DFT results

| Crystal | Symmetry | System | Method | V/N [Å³ per atom] | experimental value |
|---|---|---|---|---|---|
| Sc3Bi2Te | #164 | - | r2SCAN | 26.6 | - |
| geikielite (MgTiO3) | - | - | r²SCAN+U | 10.3 | volume 10.25 Å³/atom (diffraction) |
| BaLa23Al72 | #187 | nonmagnetic calculation | r2SCAN | 22.6 | - |
| Ni3AlO6 | #146 | - | r2SCAN | 8.9 | - |
| Li2Pd | P6/mmm | - | r2SCAN | 13.8 | volume 14.02 Å³/atom (diffraction) |
| CeNBr | #129 | - | HSE06+D3 | 19.1 | - |
| Ga2TeS2 | #9 | - | r2SCAN | 25.1 | - |
| Ba4Y2Cu6NiO15 | Amm2 | - | r2SCAN | 13.3 | - |
| elpasolite Cs2NaScBr6 | Fm-3m | - | r²SCAN+rVV10 | 33.1 | - |
| In2Ga4O9 | #12 | - | PBEsol | 11.7 | - |
| monoclinic YO(OH) | - | - | r²SCAN+rVV10 | 10.9 | - |
| BiInTe | #164 | - | r2SCAN | 38.1 | - |